Computed values

Crystal  Symmetry  Case  Functional  Remark  Result  experiment
KIn2CSb  P4mm  +3% biaxial strain in the (001) plane  r²SCAN  -  V/N 28.9 Å3/atom  -
La₃MnPbO₈  Cmcm, no. 63  -  PBE+U  -  V/N 16.3 Å3/atom  -
B2NP  P-6m2  -  optB88-vdW  -  m_h* (harmonic average over directions) 0.132 m_0; Hill-averaged shear modulus G_H 43.02 GPa; VRH Young's modulus 111.3 GPa; stiffness matrix element C11 425.2 GPa; stiffness matrix element C12 221.9 GPa  -
Hf₂ZrSnS₈  R3m, no. 160  -  GGA-PBE  -  calculated band-gap energy 0.00 eV  -
Pb₂SnTiO₆  R3m, no. 160  +1.6% [0001] uniaxial strain, lateral dimensions fixed  GGA-PBE  -  calculated lowest direct bandgap 2.511 eV  -
NiFe  Imma, no. 74  -  SevenNet-0 (machine-learned potential)  -  V/N 11.3 Å3/atom  NiFe (P4/mmm): volume = 11.49 Å³/atom (diffraction)
lanthanum yttrium sulfide (LaYS₃)  P3m1, no. 156  -  PET-OMat-S (machine-learned potential)  -  V/N 25.2 Å3/atom  -
Mo2SSe2Te  P3m1  +1.5% biaxial strain in the (0001) plane, other dimensions held  PBE+D3(BJ)  -  calculated lowest direct bandgap 1.305 eV  -
HfSi₅C₄Ge₂  Pmm2, no. 25  -1.6% isotropic strain within the (100) plane  PET-MAD-S 1.6 (machine-learned potential)  -  V/N 13.9 Å3/atom  -
Sc₃InN₄  Pm3̄m, no. 221  -  GGA-PBE  doubtful  formation energy per atom -1.29 eV atom⁻¹  -
PdAu₆Cu₂Sn₃  P3̄m1, no. 164  at a pressure of 6 GPa  r²SCAN  -  DOS within ~0.4 eV of E_F 0.257 states/eV per atom  -
chromium ditelluride (CrTe₂)  -  2D slab  GGA-PBE  -  DOS within ~0.2 eV of E_F 0.539 states/eV per atom; near-E_F spin polarization 64.04 %; maximum local spin moment 3.067 Bohr magnetons  -